MACE-MPA-0 (machine-learned potential) run on tetragonal RuRhAl2 [P4/mmm, No. 123] finished: bulk modulus = 204 GPa
DFT-PBEsol run on zinc-blende GaSb [F-43m, No. 216] finished: bulk modulus = 52 GPa; vs measured: bulk modulus = 57.4 GPa (single crystal, 302 K, from single-crystal elastic constants)
DFT-PBEsol run on tetragonal B3As2Sb [I-4m2, No. 119] finished: bulk modulus = 127 GPa
DFT-PBEsol run on cubic CaB6 [Pm-3m, No. 221] finished: bulk modulus = 153 GPa; vs measured: bulk modulus = 170 GPa (powder, synchrotron XRD in a diamond anvil cell at room temperature)